Simulation summary

LaZn3P3 (P63/mmc) by HSE06 => calculated energy gap 0.60 eV [experiment: band gap 0.4 eV (hexagonal ScAl3C3-type, powder, UV-Vis diffuse reflectance)]
CaMn2Sb2 (P-3m1) by HSE06 => calculated energy gap 0.90 eV
LiTiRhSn (F-43m) by r2SCAN => calculated energy gap 1.20 eV
TlNbO3 (P4mm) by HSE06 => calculated energy gap 1.25 eV
CsCdP (Cmcm) by HSE06 => calculated energy gap 1.24 eV
CrP2 (C2/m) by r²SCAN+rVV10 => calculated energy gap 0.00 eV
Ba2CaBr3Cl3 (P-62m) by HSE06 => calculated energy gap 4.81 eV
LaOI (P4/nmm) by r²SCAN+D4 => calculated energy gap 3.78 eV [experiment: band gap 4.82 eV (powder, diffuse reflectance)]